Computed values

CrPt6Au (P4/mmm), spins alternating (001) planes / r2SCAN / N(E) within ~0.4 eV of E$_{F}$ 1.009 states/eV per atom / maximum site-projected spin moment 3.043 μ_B
V$_{2}$GaS$_{4}$ (I4$_{1}$/amd, #141), +1% [110] uniaxial strain / PBEsol+DMFT / computed band gap 0.00 eV
Sr$_{2}$Au$_{6}$In (Fm$\bar{3}$m, #225) / r2SCAN / volume 23.9 Å³/atom
Ba$_{5}$As$_{2}$OSe (P4/mmm, #123) / r2SCAN / strong-absorption onset (α = 10 μm⁻¹) 1.845 eV / reflectivity R(λ = 589 nm) 30.41 % / n at 589 nm 3.166 / extinction coefficient at 589 nm 0.918 / n at 193 nm 1.656 / extinction coefficient at 193 nm 1.413
C$_{4}$H$_{20}$Cl$_{6}$Ir$_{2}$O$_{6}$ (P$\bar{1}$, #2), ε$_{biax}$ = -0.8% in the (001) plane / r²SCAN+D3(BJ) / volume 10.9 Å³/atom
Rh$_{4}$InAl$_{3}$ (P4/mmm, #123), -3% (001) biaxial strain, out-of-plane dimension fixed / AM05 / N(E) within ~0.2 eV of E$_{F}$ 0.295 states/eV per atom
K$_{2}$CO$_{3}$ (P2$_{1}$/m, #11), cell parameters taken from Ag$_{2}$CO$_{3}$ / TASK (remark: doubtful) / hole effective mass (harmonic mean over directions) 2.899 m_0
Co$_{2}$Nb$_{3}$Ge$_{4}$ (C2/m, #12) / PBEsol / density 8.570 g cm⁻³ / average nearest-neighbour interatomic distance 2.386 angstrom / cell parameter a 9.874 angstrom / lattice constant b 3.888 angstrom / c-axis lattice parameter 7.429 angstrom / lattice parameter β (conventional cell) 111.0 degrees
Ag$_{2}$HfSe$_{3}$ (C2/m, #12), pressure: 1 GPa / PBEsol / hole effective mass (harmonic mean over directions) 0.637 m_0
Hf$_{4}$TeS (P$\bar{6}$m2, #187), P$\bar{6}$m2 chemical order, 50% hetero-pairs / HSE06 (remark: doubtful: it includes the strain energy of another functional's geometry) / enthalpy of formation -0.80 eV/atom
FeCoPd$_{4}$Ni$_{10}$ (C2/m, #12) / HSE12s / net magnetization 0.98 μB per atom
C$_{6}$H$_{10}$ClNPbS$_{2}$ (P$\bar{1}$, #2) / rVV10 (remark: doubtful: it relaxed to a cell whose proportions differ from the given one's by over 8%) / computed band gap 2.87 eV
Sc2HfZr3Al6 (C2), Imm2 order with 33% unlike pairs / HSE06 / computed band gap 0.00 eV
V5Se2S2 (C2/m), +3.6% biaxial strain in the (001) plane, other dimensions held / PET-OMat-S (machine-learned potential) / strain energy E$_{s}$ 27.55 meV/atom / mean in-plane stress σ$_{∥}$ (positive = tensile) 7.735 GPa
NbV$_{5}$ (P$\bar{3}$m1, #164), +2% strain along [0001], no Poisson relaxation / HLE17 / N(E) within ~0.2 eV of E$_{F}$ 2.013 states/eV per atom
VFe$_{4}$AlSi$_{2}$ (R3m, #160), R3m chemical order, 25% hetero-pairs / PBEsol / volume 10.7 Å³/atom
Hf4N (Cmce), at 10 GPa / MS-PBEl / N(E) within ~0.2 eV of E$_{F}$ 0.586 states/eV per atom
Ba3SrTa2O9 (P63/m), at 6 GPa / r2SCAN / volume 15.7 Å³/atom; vs experiment: Ba3SrTa2O9 (P63/m) at ambient pressure: volume = 16.35 Å³/atom (diffraction)
Mg$_{3}$Ni$_{2}$PdGa$_{3}$ (P$\bar{6}$, #174), +2% [11$\bar{2}$0] uniaxial strain / PBEsol / N(E) within ~0.2 eV of E$_{F}$ 0.450 states/eV per atom / uniaxial stress (tension positive) 2.471 GPa
Ni$_{5}$Sn (R32, #155), FM / AM05 / N(E) within ~0.4 eV of E$_{F}$ 1.523 states/eV per atom / maximum site-projected spin moment 0.004 μ_B
C6H4Br2O2S (Pc), +2% biaxial strain in the (001) plane / r²SCAN+D3(BJ)-ATM / hole effective mass (harmonic mean over directions) 7.239 m_0 / strain energy E$_{s}$ 0.489 meV/atom / mean in-plane stress σ$_{∥}$ (positive = tensile) 0.284 GPa
Sc$_{9}$In$_{2}$GaN$_{3}$ (P$\bar{3}$m1, #164) / WC / computed band gap 0.00 eV
Cs$_{3}$RbSe$_{2}$ (P$\bar{4}$m2, #115) / r2SCAN / average electron effective mass 0.34 m_0
HfNF (R$\bar{3}$m, #166) / r2SCAN / θ$_{D}$ from the mean sound velocity 387.0 K
Co$_{7}$Al (Fm$\bar{3}$m, #225), ε$_{biax}$ = +0.75% in the (001) plane / r2SCAN / net magnetization 1.43 μB per atom
MgCd$_{3}$S$_{3}$Se (Fmmm, #69) / HSE06 / density 5.470 g cm⁻³ / average nearest-neighbour interatomic distance 2.680 angstrom / cell parameter a 7.702 angstrom / lattice constant b 10.95 angstrom / c-axis lattice parameter 15.45 angstrom
Ba2Fe2OSe2Br2 (I4/mmm) / CHGNet 0.3.0 (machine-learned potential) / lowest zone-centre optic mode frequency (negative when imaginary) 50.01 cm⁻¹
Ga$_{3}$Al$_{2}$P$_{4}$As (R3m, #160), ε$_{biax}$ = +1.5% in the (0001) plane / PBEsol (remark: doubtful) / average electron effective mass 0.36 m_0
VLaO₃ (Imma), constrained to the LaCrO₃ lattice / PBEsol+DMFT / largest screened d-shell local moment in the paramagnetic phase 1.877 μ_B / largest instantaneous d-shell magnetic moment 2.122 μ_B
Nb$_{3}$W$_{2}$ (C2/m, #12) / r2SCAN / volume 17.0 Å³/atom
tetragonal perovskite SrRuO$_{3}$ (I4/mcm, #140), ε$_{biax}$ = +2.4% in the (100) plane / r2SCAN (remark: doubtful) / strain energy E$_{s}$ 12.38 meV/atom
Ti$_{2}$WAl$_{3}$ (Cmmm, #65) / PET-OMat-S (machine-learned potential) / modulus of rigidity (Hill average) 68.78 GPa / Hill-averaged Young's modulus 176.0 GPa / Poisson's ratio (Voigt–Reuss–Hill average) 0.280 / longitudinal wave speed c$_{L}$ in a polycrystal 5.979 km/s / S-wave velocity of the polycrystalline material 3.307 km/s / θ$_{D}$ from the mean sound velocity 436.6 K